DFT results

B2 HfCo (Pm-3m) was studied in LAK, where its length of lattice vector a equals 3.227 Å. In experiments on HfCo (Pm-3m), a = 3.165 Å (primitive cubic, powder, mechanically alloyed).

Within optB86b-vdW, hcp Zn (P63/mmc) (remark: the same as without the splitting, since it has no polar mode) is found to have an ω_max(Γ) with LO-TO splitting of 132 cm⁻¹.

Within G0W0@HSE06, TiMnO3-I (lattice parameters and atomic positions from r2SCAN+U) is found to have a calculated smallest direct band-gap energy Eg,dir of 4.24 eV.

cubic V3Si was studied in vdW-DF3-opt2, where its spin moment at the V site equals 0.00 Bohr magnetons.

Within revPBE, cubic perovskite NbKO3 is found to have an average volume per atom of 13.3 A^3/atom. Measurements on NbKO3 (P4mm) find a volume of 12.98 Å³/atom (diffraction).

Within vdW-DF3-opt2, NiWO4 (P2/c) (remark: in its own antiferromagnetic order) is found to have a net magnetization of 0.00 μB/atom.

Within r²SCAN0, Lu7CsSe11 (Cmce) (geometry from r2SCAN plus rVV10 nonlocal correlation) is found to have a calculated Eg of 3.18 eV.

Ni3B2O6 kotoite was studied in B3LYP, where its static relative permittivity equals 7.9.